{"compound": "Ba2 H2 S1", "space_group": "P3̄m1, no. 164", "method": "mTASK", "effective mass of electrons [m0]": 0.81}
{"compound": "Ta2BSe2", "space_group": "R-3m", "system": "sheet, 2 layers", "method": "rVV10", "average DOS within approximately ±0.2 eV of the Fermi level [states/eV per atom]": 0.365}
{"compound": "Ba4SbTe2Br", "space_group": "I4/mmm", "system": "(100) surface, 10.3 Å film", "method": "rev-vdW-DF2", "valence band maximum below the vacuum level [eV]": 3.39}
{"compound": "Al3 As3 Ga2 Sb2 (100)", "space_group": "Imm2, no. 44", "system": "6.2 Å thick film", "method": "r²SCAN", "surface energy [J m⁻²]": 0.74}
{"compound": "Pt2Cu3", "space_group": "Pm", "system": "neutral Pt vacancy (site 1 of 4), 30-atom cell, Cu-rich", "method": "PET-MAD-S 1.6 (machine-learned potential)", "ΔEf [eV]": 1.35}
{"compound": "Ir5 La2 Ni5", "space_group": "Pmmm, no. 47", "system": "platinum incorporated on the iridium sublattice (Pt(Ir)) (next to 4 Ir and 4 Ni), 1 in every 10 substituted", "method": "r²SCAN", "average DOS within approximately ±0.4 eV of the Fermi level [states/eV per atom]": 0.879}
{"compound": "Au1 Li2 Sn2 (001)", "space_group": "I4₁/amd, no. 141", "system": "4.9 Å thick film", "method": "r²SCAN", "remark": "doubtful", "average DOS within approximately ±0.2 eV of the Fermi level [states/eV per atom]": 0.589}
{"compound": "Ta2NiAl3", "space_group": "R-3m", "system": "Ag substituting for Ni, 1 in 4", "method": "r2SCAN+SOC", "average DOS within approximately ±0.4 eV of the Fermi level [states/eV per atom]": 0.448}
{"compound": "Ag2RuBr6", "space_group": "R-3", "method": "PBEsol+DMFT", "max. long-lived d moment (PM state) [Bohr magnetons]": 1.742, "maximum instantaneous local moment of a d shell [Bohr magnetons]": 2.151}
{"compound": "Al1 Fe1", "space_group": "Pm3̄m, no. 221", "method": "HSE", "average DOS within approximately ±0.4 eV of the Fermi level [states/eV per atom]": 0.751, "spin polarization near EF [%]": -83.31, "largest atomic spin magnetic moment [Bohr magnetons]": 0.984, "lab value": "ordered moment = 0 μB (for Fe)"}
{"compound": "Ta3Pd", "space_group": "Pm-3n", "system": "neutral Ta vacancy, 32-atom cell, Pd-rich", "method": "r2SCAN+SOC", "ΔEf [eV]": 2.32}
{"compound": "As1 Cs1 H1", "space_group": "C2/m, no. 12", "system": "neutral hydrogen vacancy (V(H)), periodic cell with 54 atoms", "method": "DFT-LDA", "remark": "doubtful: the moment doesn't fit the electron count, so bands are partly filled on this k-mesh", "total magnetization of the cell [Bohr magnetons]": 0.745, "largest atomic spin magnetic moment [Bohr magnetons]": 0.341}
{"compound": "Cu1 Mg1 Se4 Zn2 (100)", "space_group": "I4̄2m, no. 121", "system": "14.0 Å thick film", "method": "r2SCAN+D3(BJ)", "work function [eV]": 5.40}
{"compound": "Au2 Y3 Zn1", "space_group": "P4/mmm, no. 123", "method": "PET-OMAD-S (machine-learned potential)", "enthalpy of formation [eV/atom]": -0.70}
{"compound": "Bi", "space_group": "P63/mmc", "system": "(10-11) surface, 7.7 Å film", "method": "PBEsol+D3(BJ)", "remark": "doubtful", "average DOS within approximately ±0.2 eV of the Fermi level [states/eV per atom]": 0.775}
{"compound": "Ti2NbB4", "space_group": "Immm", "system": "Zr substituting for Nb, 1 in 5", "method": "GGA-PBEsol", "average DOS within approximately ±0.4 eV of the Fermi level [states/eV per atom]": 0.331}
{"compound": "Mo1 Ni3 (001)", "space_group": "Pmmn, no. 59", "system": "4.4 Å thick film", "method": "r²SCAN", "calculated energy band gap [eV]": 0.00}
{"compound": "fergusonite LaNbO₄", "system": "palladium incorporated on the niobium sublattice (Pd(Nb)), 1 in every 4 substituted", "method": "DD-RSH-CAM", "remark": "doubtful", "calculated width of the largest electronic gap close to EF [eV]": 2.480, "lab value": "undoped LaNbO4 (monoclinic fergusonite, C2/c): band gap = 4.35 eV (powder, UV-vis diffuse reflectance)"}
{"compound": "Co1 Nb1 (101̄0)", "space_group": "P6₃/mmc, no. 194", "system": "12.9 Å thick film", "method": "BEEF-vdW", "average DOS within approximately ±0.2 eV of the Fermi level [states/eV per atom]": 1.351}
{"compound": "Br6 Na3 Sc1 (0001)", "space_group": "P3̄1c, no. 163", "system": "12.9 Å thick film", "method": "HSE12", "conduction band minimum below the vacuum level [eV]": 3.25}
{"compound": "Ga1 In3 La4 Zn8", "space_group": "Fmm2, no. 42", "method": "r²SCAN", "atomic volume [Å³ per atom]": 21.9}
{"compound": "Cd2 S2 Se3 Zn3", "space_group": "Cm, no. 8", "method": "GGA-PBEsol", "a [Å]": 6.970, "lattice parameter b [Å]": 4.032, "cell length c [Å]": 16.75, "mass per unit volume [g/cc]": 5.143, "mean nearest-neighbor separation [Å]": 2.428, "S–neighbour distance averaged over the 4 closest atoms [Å]": 2.448}
{"compound": "Au2 Ca1 Mg2", "space_group": "P2/m, no. 10", "system": "nickel incorporated on the gold sublattice (Ni(Au)), 1 in every 12 substituted", "method": "r2SCAN+rVV10", "ΔE_sub [eV]": 1.39}
{"compound": "Hf1 Pt1 S4", "space_group": "C2/m, no. 12", "method": "PET-MAD-S 1.6+D3(BJ) (machine-learned potential)", "frequency of the lowest Γ-point optical mode (negative values denote imaginary frequencies) [cm⁻¹]": 37.24}